{"compound": "rhombohedral Co7La2", "method": "r2SCAN", "volume per atom [Å³/atom]": 15}
{"compound": "Sr2Ge2Si", "space_group": "Cmmm, #65", "method": "r2SCAN", "volume per atom [Å³/atom]": 28}
{"compound": "VHfAg2O5", "space_group": "C2/c, #15", "method": "r²SCAN+U", "volume per atom [Å³/atom]": 14}
{"compound": "OsNiCo18Y4", "space_group": "Imm2, #44", "method": "r2SCAN", "volume per atom [Å³/atom]": 14}
{"compound": "Co4GeSi", "space_group": "Pbam, #55", "method": "r2SCAN", "volume per atom [Å³/atom]": 11}
{"compound": "CoMnSc2O6", "space_group": "P31m", "method": "r²SCAN+U", "volume per atom [Å³/atom]": 11}
{"compound": "InSbO3", "space_group": "Pnma", "method": "r²SCAN+rVV10", "volume per atom [Å³/atom]": 14}
{"compound": "Ir2CuO5", "space_group": "P6_3/mmc, #194", "method": "r2SCAN", "volume per atom [Å³/atom]": 11}
{"compound": "Ca4AuSb3", "space_group": "P21/c", "method": "r2SCAN", "volume per atom [Å³/atom]": 33}
{"compound": "CaTi2O5", "space_group": "Pnma", "system": "no spin", "method": "r2SCAN", "volume per atom [Å³/atom]": 11}
{"compound": "LaNbO3", "space_group": "P-1", "method": "r2SCAN", "volume per atom [Å³/atom]": 14}
{"compound": "Ta2Se", "space_group": "P4/nmm, #129", "system": "nonmagnetic calculation", "method": "r²SCAN+rVV10", "volume per atom [Å³/atom]": 19, "experiment": "Ta2Se (P4/nmm): volume 18.67 Å³/atom (diffraction)"}
{"compound": "CaSiO2", "space_group": "P-1", "method": "r2SCAN", "volume per atom [Å³/atom]": 15}
{"compound": "Bi4Ag2PdLa2", "space_group": "P2_1/m, #11", "method": "r²SCAN+rVV10", "volume per atom [Å³/atom]": 27}
{"compound": "RuCu3O4", "space_group": "C2/m, #12", "method": "r2SCAN", "volume per atom [Å³/atom]": 11}
{"compound": "MoPNSe3", "space_group": "P1, #1", "method": "r²SCAN+rVV10", "volume per atom [Å³/atom]": 22}
{"compound": "LiK2CsGe2Si2", "space_group": "Pnma, #62", "method": "r2SCAN", "volume per atom [Å³/atom]": 31}
{"compound": "Ge3WN6", "space_group": "Pm, #6", "method": "r2SCAN", "volume per atom [Å³/atom]": 12}
{"compound": "PdCo4S5", "space_group": "P4_2/mmc, #131", "method": "r2SCAN", "volume per atom [Å³/atom]": 18}
{"compound": "Al3MnCa2", "space_group": "P4_332, #212", "method": "r2SCAN", "volume per atom [Å³/atom]": 21}
{"compound": "CuC", "space_group": "R-3m", "method": "r²SCAN+rVV10", "volume per atom [Å³/atom]": 10}
{"compound": "Dy2Eu3Si3", "space_group": "Pnma, #62", "method": "r2SCAN", "volume per atom [Å³/atom]": 27}
{"compound": "InTe2", "space_group": "P6_3/mmc, #194", "method": "r²SCAN+rVV10", "volume per atom [Å³/atom]": 30}
{"compound": "NiMnY", "space_group": "Imma, #74", "method": "r2SCAN", "volume per atom [Å³/atom]": 17}
{"compound": "Nb5B3", "space_group": "Cmcm, #63", "method": "r2SCAN", "volume per atom [Å³/atom]": 13}
{"compound": "VBi2CsO6", "space_group": "P2_1/m, #11", "method": "r²SCAN+rVV10", "volume per atom [Å³/atom]": 18}
{"compound": "Sr2V2O5", "space_group": "Ama2", "method": "r²SCAN+U", "volume per atom [Å³/atom]": 14}
{"compound": "Ca3O2Br2", "space_group": "C2/m, #12", "method": "r2SCAN", "volume per atom [Å³/atom]": 22}
{"compound": "Sr4O3", "space_group": "P4/nmm", "method": "r2SCAN", "volume per atom [Å³/atom]": 23}
{"compound": "Ru5Mg", "space_group": "Pbcm, #57", "method": "r2SCAN", "volume per atom [Å³/atom]": 14}
{"compound": "Ti4ScP5", "space_group": "C2/c, #15", "method": "r²SCAN+rVV10", "volume per atom [Å³/atom]": 16}
{"compound": "MoBaO3", "space_group": "P6_3/mmc, #194", "method": "r2SCAN", "volume per atom [Å³/atom]": 14}